When hexagonal ordered CaZnGe0.5Sn0.5 (P-6m2) (on the lattice of Sr2Zn2GeSn) is calculated with PET-OMat-S (machine-learned potential) (remark: without LO-TO splitting), the highest-frequency Γ mode without LO–TO splitting is 201 1/cm.

We ran PBEsol on YO2 (C2/m) (remark: without LO-TO splitting) and found that its highest-frequency Γ mode without LO–TO splitting is 887 1/cm.

When In2Si2S3O3 (P1) is calculated with r2SCAN (remark: without LO-TO splitting), the highest-frequency Γ mode without LO–TO splitting is 877 1/cm.

When hexagonal CuCNSe (P6_3mc) (on the lattice of CuCNS) is calculated with r2SCAN (remark: without LO-TO splitting), the highest-frequency Γ mode without LO–TO splitting is 2288 1/cm.

When tetragonal Ga2AlGe (P4/mmm) is calculated with r2SCAN (remark: without LO-TO splitting), the highest-frequency Γ mode without LO–TO splitting is 211 1/cm.

We ran HSE06 on cubic Cr3Ge (Pm-3n) (-3% biaxial strain in the (111) plane) (remark: without LO-TO splitting) and found that its highest-frequency Γ mode without LO–TO splitting is 366 1/cm.

When 3R-InCuO2 is calculated with PBEsol (remark: without LO-TO splitting), the highest-frequency Γ mode without LO–TO splitting is 656 1/cm. As measured, it has a highest zone-centre phonon of 678 cm⁻¹ (3-layer polytype, powder, Raman).

We ran HSE06 on RuPtO4 (Cmmm) (+1.2% biaxial strain in the (001) plane) (remark: doubtful: the run may have ended in a false, metastable or unconverged electronic or spin state; without LO-TO splitting) and found that its highest-frequency Γ mode without LO–TO splitting is 749 1/cm.